Simulation summary

HSE03 gives Li2MnO2 [P-3m1] (+1.5% uniaxial strain along [0001]) a net magnetic moment μ of 1.00 Bohr magnetons per atom.
PBEsol gives Y6ScAlN8 [C2/m] (-0.5% biaxial strain in the (001) plane) a volume per atom of 13.1 Å3/atom.
PBE predicts that BC8 silicon (+3% biaxial strain in (001), no Poisson relaxation) has an avg. NN distance rNN of 2.353 angstrom, a d_min(Si–first shell) of 2.353 angstrom and a longest Si bond length in the first coordination shell of 2.461 angstrom.
EAM (force field) predicts that TiTa3Co8 [P3m1, No. 156] has a wavenumber of the lowest-lying optical phonon at the Brillouin zone centre (negative if imaginary) of 55.46 cm^-1.
LDA predicts that Mo3ZrS8 [P-6m2, No. 187] has an enthalpy of formation of -1.24 eV per atom.
PBEsol predicts that BaSr2Sn3O9 [P-3m1] (remark: doubtful: it includes the strain energy of another functional's geometry) has an enthalpy of formation of -2.34 eV per atom.
PBE gives InAlSbAs [R3m, No. 160] (in the InGaSbAs lattice) an avg. NN distance rNN of 2.656 angstrom and an average Al-site bond length (4 nearest neighbors) of 2.640 angstrom.
GFN1-xTB (tight binding) predicts that B4P2AsSb [Pmm2, No. 25] has a hole effective mass mh* harmonically averaged over directions of 0.213 m_0, a GH of 115.8 GPa, a Hill-averaged Young's modulus of 275.3 GPa, a VRH Poisson's ratio of 0.188 and a hardness (Vickers, empirical estimate) of 17.49 GPa.
MACE-MPA-0 (machine-learned potential) predicts that PdGeO2 [R-3m, No. 166] ((0001) plane strained biaxially by +1.2%) has a volume per atom of 12.6 Å3/atom.
MACE-MPA-0+D3(BJ) (machine-learned potential) predicts that Ba2SeS [P4/mmm, No. 123] ((001) plane strained biaxially by +2.4%) (remark: without LO-TO splitting) has a top zone-centre optical mode of 159 cm^-1.
rigid-ion Morse (force field) gives Sn2GeSiO8 [P2/m, No. 10] ((001) plane strained biaxially by -1%) an E_strained − E_unstrained of 2.658 meV/atom and an average in-plane normal stress (+ tensile, − compressive) of -4.148 GPa.
PET-OMAD-S (machine-learned potential) gives InGa2SbAs2 [P3m1, No. 156] an elastic constant C44 of 24.77 GPa.
LDA predicts that cadmium oxide (CdO) [F-43m, No. 216] (remark: without LO-TO splitting) has a top zone-centre optical mode of 354 cm^-1. As measured, CdO (rocksalt, Fm-3m) has a highest zone-centre phonon of 262 cm⁻¹ (infrared measurements).
PBEsol predicts that SrZnAsF [P4/nmm, No. 129] (in the SrZnPF lattice) (remark: doubtful) has a low-frequency dielectric constant of 15.8.
BLYP predicts that RuVNi2Si8 [P4/mmm] (remark: doubtful: it includes the strain energy of another functional's geometry) has an enthalpy of formation of -0.02 eV per atom.
AM05 predicts that wurtzite indium antimonide ((10-10) plane strained biaxially by +2%) has a volume per atom of 35.8 Å3/atom. Measurements on unstrained InSb (F-43m) find a volume of 33.85 Å³/atom (diffraction).